Calculated properties

Task: estimate the evGW0 from r²SCAN result for HgAl2TeSe3 [P1].
Answer: smallest direct gap from eigenvalue self-consistent GW0 2.72 eV

Task: estimate the evGW0 from r²SCAN result for CsRb(SH)(SeH) [No. 6].
Answer: smallest direct gap from eigenvalue self-consistent GW0 5.66 eV

Measurements on Cs2O (R-3m) find a smallest direct gap of 2.2 eV (powder, 4.2 K, optical absorption).
Task: estimate the evGW0 from r²SCAN result for anti-CdCl2-type cesium monoxide.
Answer: smallest direct gap from eigenvalue self-consistent GW0 3.42 eV

Task: estimate the evGW0 from r²SCAN result for LaBiO2S [No. 107].
Answer: smallest direct gap from eigenvalue self-consistent GW0 3.17 eV

Task: estimate the evGW0 from r²SCAN result for Ti2Fe4GeSi [P4/mmm].
Answer: smallest direct gap from eigenvalue self-consistent GW0 0.73 eV

Q: What does evGW0 from r²SCAN give for the indium aluminum phosphide InAl3P4 [No. 186]?
A: The smallest direct gap from eigenvalue self-consistent GW0 is 2.68 eV.

Q: What does evGW0 from r²SCAN give for the gallium aluminum telluride GaAl3Te6 [No. 2]?
A: The smallest direct gap from eigenvalue self-consistent GW0 is 3.04 eV.

Task: estimate the evGW0 from r²SCAN result for Na3Y4AgSe6S2 [R-3m].
Answer: smallest direct gap from eigenvalue self-consistent GW0 3.78 eV